GFN1-xTB (tight binding) predicts that rhombohedral GeSi3 in R3m has a mean atomic volume of 22.5 Å³ per atom.
PET-OMAD-S (machine-learned potential) predicts that Ga4P2SbAs in Cm (-2.4% biaxial strain in the (001) plane) has a mean atomic volume of 22.0 Å³ per atom.
r²SCAN gives orthorhombic cadmium stannate a mean atomic volume of 12.8 Å³ per atom. Measurements on it find a volume of 12.51 Å³/atom (diffraction).
PET-OMAD-S (machine-learned potential) predicts that rhombohedral CsNaClI in R3m has a mean atomic volume of 36.4 Å³ per atom.
rev-vdW-DF2 gives trigonal Si2SeCTe5 in P3m1 (at 2 GPa) a mean atomic volume of 23.5 Å³ per atom.
PET-MAD-S 1.6 (machine-learned potential) predicts that Ti3MoSi3Ge in Pm (-1.5% biaxial strain in the (001) plane) has a mean atomic volume of 14.6 Å³ per atom.
PET-OMAD-S (machine-learned potential) predicts that tetragonal lead iodide in P42/mnm has a mean atomic volume of 44.9 Å³ per atom. Experiment gives PbI2 (R-3m) a volume of 41.84 Å³/atom (diffraction).
SevenNet-l3i5 (machine-learned potential) predicts that hexagonal LaIr3Si2 in P6/mmm has a mean atomic volume of 17.1 Å³ per atom.
GGA-PBEsol predicts that Ni2GeSi in Pmm2 (+1.5% uniaxial strain along [100]) has a mean atomic volume of 12.1 Å³ per atom.
SevenNet-l3i5 (machine-learned potential) gives C1b MnCoSb a mean atomic volume of 16.5 Å³ per atom.
PW91 gives IrSn2 in Fm-3m (at 3 GPa) a mean atomic volume of 21.9 Å³ per atom. In experiments on IrSn2 (Fm-3m) at ambient pressure, the volume is 21.22 Å³/atom (diffraction).
GGA-PBEsol predicts that orthorhombic TaTi3Si4 in Pmmm (-1% uniaxial strain along [001]) has a mean atomic volume of 14.5 Å³ per atom.